When C8H24Cl4N2Pb (Cmc21, no. 36) is calculated with r2SCAN+rVV10, the calculated band gap is 3.6 eV.
We ran HSE06 on KPbBiBr6 (P-31c, no. 163) and found that its calculated band gap is 3.8 eV.
When C6H6ONBr (P21, no. 4) is calculated with HSE06, the calculated band gap is 4.8 eV.
When FeNi6Sn (P-6m2) is calculated with HSE06, the calculated band gap is 0.0 eV.
We ran HSE06 on C24H16F4N2O4 (P-1, no. 2) and found that its calculated band gap is 4.1 eV.
We ran r²SCAN on V2Co9Ga (P4/mmm) and found that its calculated band gap is 0.0 eV.
When C34H32N2S2 (P-1, no. 2) is calculated with HSE06, the calculated band gap is 2.4 eV.
We ran r²SCAN on Ca4CrN4 (Pnma, no. 62) and found that its calculated band gap is 1.4 eV.
When Ge4Te9 (Pca21) is calculated with HSE06, the calculated band gap is 1.1 eV.
When MgNb3Fe8 (R3m, no. 160) is calculated with r²SCAN, the calculated band gap is 0.0 eV.
We ran HSE06 on Sr2FeSbO6 (I4/m) and found that its calculated band gap is 3.5 eV.
We ran r²SCAN on K3LiHf2S6 (C2/m, no. 12) and found that its calculated band gap is 2.5 eV.
When HfNiRhPt (Pmmm, no. 47) is calculated with r²SCAN, the calculated band gap is 0.0 eV.
We ran HSE06 on C2H12N2O16S3U2 (P1, no. 1) and found that its calculated band gap is 4.3 eV.
We ran HSE06 on Ag2NiPO4 (Pmn21, no. 31) and found that its calculated band gap is 0.0 eV.
When Cu4AuBi (F-43m, no. 216) is calculated with HSE06, the calculated band gap is 0.0 eV.
We ran r²SCAN on CaY5In6 (Immm, no. 71) and found that its calculated band gap is 0.0 eV.
We ran HSE06 on Li2MgZnAs2 (P-4m2, no. 115) and found that its calculated band gap is 1.8 eV.
We ran HSE06 on Rb2NaTiF6 (Immm) and found that its calculated band gap is 3.2 eV.
When calcium iridate (Cmcm, no. 63) is calculated with HSE06, the calculated band gap is 0.7 eV. When it is measured, the band gap is 0.34 eV (post-perovskite, resistivity).
When ScMgAuHg (F-43m, no. 216) is calculated with HSE06, the calculated band gap is 0.0 eV.
We ran HSE06 on scheelite-type LiErF4 (remark: 4f levels left out) and found that its calculated band gap is 10.3 eV.
When CsYCoSe3 (Cmcm, no. 63) is calculated with HSE06, the calculated band gap is 2.2 eV.
When CsAgOsBr6 (P312, no. 149) is calculated with HSE06, the calculated band gap is 1.3 eV.
We ran HSE06 on C6H8CaO7 (C2/m, no. 12) and found that its calculated band gap is 2.3 eV.
We ran r2SCAN+rVV10 on CsNaVSe3 (Cmcm, no. 63) and found that its calculated band gap is 0.9 eV.
When Cs3As5O9 (P31m, no. 157) is calculated with HSE06, the calculated band gap is 4.5 eV.
We ran HSE06 on RuOsTe4 (P2/m, no. 10) and found that its calculated band gap is 1.1 eV.
We ran r²SCAN on ZrNb2W (P4/mmm) and found that its calculated band gap is 0.0 eV.
When BaCe2CuSe5 (I4/mcm, no. 140) is calculated with HSE06 (remark: HSE06 closes the semilocal gap, though in our runs on magnetic salts it nearly always widened so narrow a gap, so its electrons may have settled in another state), the calculated band gap is 0.0 eV.
When CsMnBr2Cl (P4/mmm, no. 123) is calculated with HSE06, the calculated band gap is 4.4 eV.
We ran HSE06 on antimonic oxide (Cmcm, no. 63) and found that its calculated band gap is 2.1 eV. Experimentally, Sb2O5 (phase not stated) has a band gap of 3.0 eV (anodic passive film on the metal).